Formula & Symmetry & System & Theory & Remark & Result & measured \\
\hline
orthorhombic AgScHfSe$_{4}$ & #74 & - & HSE06 & - & net spin moment 0.00 μB/atom & - \\
monoclinic NaCa$_{14}$Ru(O$_{2}$)$_{16}$ & #12 & - & r2SCAN & - & formation energy from the elements -1.92 eV atom⁻¹ & - \\
trigonal RuIr$_{3}$Te$_{8}$ & #164 & - & r2SCAN & - & modulus of rigidity (G) 21 GPa; Young's modulus (Y) 55 GPa & - \\
orthorhombic Mg$_{2}$CdTe$_{3}$ & #36 & - & r2SCAN+rVV10 & - & modulus of rigidity (G) 13 GPa; Young's modulus (Y) 35 GPa & - \\
orthorhombic ZrNbNi$_{6}$ & #65 & - & PBEsol & - & calculated band gap 0.00 eV & - \\
monoclinic GeSi$_{5}$N$_{8}$ & #6 & He$_\text{i}$ defect & r2SCAN & - & He–host binding energy for a single guest atom -0.40 eV; relaxation volume of one He interstitial 0.6 Å^3; ΔM$_{tot}$ of the cell on adding one He atom 0.00 μB & - \\
monoclinic Si$_{16}$O$_{31}$ & #5 & - & r2SCAN+rVV10 & - & volume per atom 14.6 Å3/atom & - \\
TiNiRh2 & P63/mmc & - & r2SCAN & - & modulus of rigidity (G) 117 GPa; Young's modulus (Y) 301 GPa & - \\
Bi2MgS4 & Fd-3m & (210) surface & r2SCAN & - & specific surface energy 0.40 J m-2 & - \\
trigonal Hf$_{2}$(CN$_{2}$)N$_{2}$ & #164 & - & r2SCAN & - & density ρ 8.22 g cm⁻³; energy above the convex hull of competing phases -38 meV/atom; atomization energy per atom 6.96 eV atom⁻¹ & - \\
tetragonal Pt$_{7}$Te & #139 & - & r2SCAN+rVV10 & - & volume per atom 17.2 Å3/atom & - \\
HgZn3Te4 & I-42m & - & r2SCAN & - & net spin moment 0.00 μB/atom & - \\
Sr3Te2Br2 & R-3m & - & r2SCAN+rVV10 & - & volume per atom 36.9 Å3/atom & - \\
monoclinic Ag$_{2}$Te & - & - & r2SCAN+rVV10 & - & volume per atom 23.1 Å3/atom & volume 22.56 Å³/atom (297 K, diffraction) \\
tetragonal YTa(BF$_{4}$)$_{2}$F$_{6}$ & #89 & - & r2SCAN & - & formation energy from the elements -3.46 eV atom⁻¹ & - \\
tetragonal Ti$_{3}$Cu$_{2}$ZnGa$_{6}$ & #123 & (113) face, slab: large & RPBE & - & E$_{ads}$(H) from RPBE -0.30 eV & - \\
tetragonal HfGeTe & #129 & - & r2SCAN & - & bulk modulus B$_{0}$ 40 GPa & - \\
monoclinic CdAs$_{4}$ & #14 & - & HSE06 & - & calculated band gap 0.30 eV & - \\
Gd13Bi3O24 & Pm & - & r2SCAN & the magnetic order is undecided & maximum local moment m$_{max}$ 6.86 μB; net magnetization 0.14 T; E(lowest non-FM order) − E(FM) -3.9 meV per magnetic atom & - \\
Nd4Te3 & I-43d & - & r2SCAN+rVV10 & - & density ρ 7.71 g cm⁻³; energy above the convex hull of competing phases 12 meV/atom; D(E$_{F}$) 0.24 per eV per atom & - \\
orthorhombic La$_{2}$AlRhO$_{6}$ & #26 & - & r2SCAN & - & formation energy from the elements -2.98 eV atom⁻¹ & - \\
Mg3FeO4 & Pm-3m & - & r2SCAN+U & - & bulk modulus B$_{0}$ 170 GPa & Mg3FeO4 (alloy, Fm-3m): bulk modulus 162 GPa (X-ray diffraction in a diamond anvil cell at 300 K) \\
trigonal Ni$_{6}$As$_{5}$Te$_{3}$ & #164 & (0001) face, no spin & r2SCAN & - & electron work function 4.65 eV & - \\
orthorhombic Zr$_{5}$Si$_{4}$ & #62 & - & r2SCAN & - & formation energy from the elements -0.94 eV atom⁻¹ & Zr5Si4 (P41212): formation enthalpy -195.3 kcal/mol (298 K) \\
orthorhombic W$_{2}$Mo$_{2}$Si$_{8}$H & #35 & no spin & r2SCAN & - & density ρ 7.95 g cm⁻³; atomization energy per atom 5.38 eV atom⁻¹; D(E$_{F}$) 0.202 per eV per atom & - \\
trigonal Sc$_{5}$Pd$_{4}$Pt$_{5}$ZnSn$_{4}$ & #156 & - & r2SCAN & - & density ρ 10.31 g cm⁻³; energy above the convex hull of competing phases 80 meV/atom; atomization energy per atom 5.08 eV atom⁻¹; D(E$_{F}$) 0.42 per eV per atom & - \\
orthorhombic WReAl$_{2}$B$_{2}$ & #38 & - & r2SCAN & - & net spin moment 0.00 μB/atom & - \\
trigonal In$_{2}$GaTe$_{3}$ & #164 & - & the study of doping limits (r2SCAN+rVV10, against HSE06's band edges) & - & p-type dopability limit above the valence band edge -0.91 eV; n-type doping limit below the conduction band minimum -0.48 eV & - \\
tetragonal Cs$_{2}$CdGeSe$_{4}$ & #121 & - & HSE06+D3 & - & net spin moment 0.00 μB/atom & - \\
trigonal Fe$_{2}$Ag$_{3}$B & #164 & - & r2SCAN & - & volume per atom 13.8 Å3/atom & - \\
tetragonal Be$_{4}$Sb$_{2}$Te$_{3}$ & #115 & (112) face & r2SCAN & - & specific surface energy 0.52 J m-2 & - \\
monoclinic Pd$_{5}$Se$_{2}$ & #15 & - & r2SCAN & with most of the surface rearranged & elongation of the Wulff shape 1.06; Wulff shape flatness 1.11; dominant facet family's share of the equilibrium crystal shape (ECS) area 23 %; weighted surface energy of the Wulff shape 0.70 J m-2; energy of formation for a particle 5 nanometres in size -0.113 eV atom⁻¹; sphericity of the equilibrium crystal shape 0.95 & - \\